Calculated properties

[sX-LDA] Hf2TaSnS8 (P3m1): theoretical band gap = 0.00 eV
[r²SCAN+D3(BJ)] monoclinic Hf3SSe3Te2 (Cm): theoretical band gap = 0.17 eV
[HSE06] orthorhombic AgCuHgGeSe4 (Ama2), +2.4% uniaxial strain along [100]: theoretical band gap = 0.00 eV
[LDA] ScRh2PtB (P4/mmm): theoretical band gap = 0.00 eV
[evGW0@r²SCAN] rhombohedral Cd4PbS5 (R3m): theoretical band gap = 2.27 eV
[HSE06] rhombohedral RbVS2 (R-3m) (remark: doubtful): theoretical band gap = 1.98 eV
[PBEsol] orthorhombic Ga2AlB2As5 (Imm2): theoretical band gap = 0.30 eV
[evGW@r²SCAN] AsAl4B3N8 (P3m1): theoretical band gap = 2.68 eV
[evGW@r²SCAN] monoclinic AlNbO4 (P2/c): theoretical band gap = 5.67 eV
[rVV10] triclinic C4H5BrN2O (P-1), -2% biaxial strain in the (001) plane: theoretical band gap = 3.61 eV
[HSE06] trigonal Cd2Zn4Se3Te3 (P3m1): theoretical band gap = 0.93 eV
[PBEsol] tetragonal MnGe2 (P4/mmm), no spin: theoretical band gap = 0.00 eV
[r2SCAN] trigonal SrIr2O6 (P-31m), +2.25% uniaxial strain along [0001]: theoretical band gap = 0.00 eV
[HSE06] FeSi2 (Cmce), -3% biaxial strain in the (100) plane: theoretical band gap = 1.67 eV; vs experimental value: unstrained FeSi2 (beta (orthorhombic), Cmce): band gap 0.81 eV (single crystal, 4 K, optical transmission)
[LDA] trigonal TaPt4Se8Te2 (P3m1): theoretical band gap = 0.00 eV
[PBEsol] orthorhombic Mg3CuZn2CdSi2 (Amm2): theoretical band gap = 0.00 eV